Simulation summary

r²SCAN+rVV10 run on Cs4Co2Fe2O9 (P-3) finished: calculated minimum direct band gap = 1.43 eV
r²SCAN0 run on gallium orthophosphate (GaPO4) (Cc) finished: magnetic moment per atom = 0.00 μB per atom
r²SCAN run on lithium zinc vanadate (LiZnVO4) (I-4) finished: density ρ = 3.47 g/cm³, energy relative to competing phases = 54 meV atom⁻¹, cohesion energy = 5.00 eV per atom [measured: LiZnVO4 (spinel, Fd-3m): density = 4.34 g/cm³ (high-pressure spinel form, X-ray density)]
r²SCAN+rVV10 run on Sr2Bi5O8Cl3 (P4mm) finished: density ρ = 7.26 g/cm³, energy relative to competing phases = 29 meV atom⁻¹, cohesion energy = 4.29 eV per atom
PBE run on zirconium diselenide (ZrSe2) (P-3m1) finished: heat of formation = -1.36 eV per atom
r²SCAN run on Sc4N2S3 (C2/c) finished: density ρ = 3.38 g/cm³, energy relative to competing phases = 137 meV atom⁻¹, cohesion energy = 5.89 eV per atom
r²SCAN run on Sr2BiNiO6 (I4/m) finished: largest local moment = 1.43 Bohr magnetons, magnetization = 0.00 T, E(lowest non-FM order) − E(FM) = -2 meV per magnetic atom
PBE run on TmPtSn (P-62m) finished: density ρ = 12.46 g/cm³, total density of states (TDOS) at E_F = 0.33 per eV per atom
r²SCAN+U run on CsVMoCl6 (P3m1) finished: heat of formation = -1.62 eV per atom
PBE run on TmRhTe (F-43m) (remark: 4f moments left out) finished: magnetic moment per atom = 0.00 μB per atom
r²SCAN run on La2MgP2 (I4/mmm) finished: magnetic moment per atom = 0.00 μB per atom
a Pourbaix diagram (r²SCAN, with tabulated energies of ions and oxides) run on Tl3U4O12 (P4/mmm), pH: 7 finished: Pourbaix decomposition energy at pH 7 and 1.23 V = 0.17 eV per atom, atomic fraction lost to dissolution or gas evolution at pH 7 and 1.23 V (excluding O and H) = 0.0 %
r²SCAN run on Mg3Au (P63/mmc) finished: heat of formation = -0.42 eV per atom
r²SCAN+rVV10 run on KC8Br (Pmmm) finished: cell volume per atom = 14.5 Å3/atom
HSE06 run on Bi2CoFeO6 (P4mm) finished: calculated VBM–CBM gap = 2.82 eV
PBE run on tungsten disulphide (WS2) (P31m) finished: heat of formation = -0.63 eV per atom [measured: WS2 (P63/mmc): formation enthalpy = -259.4 kJ/mol (thermochemical tables)]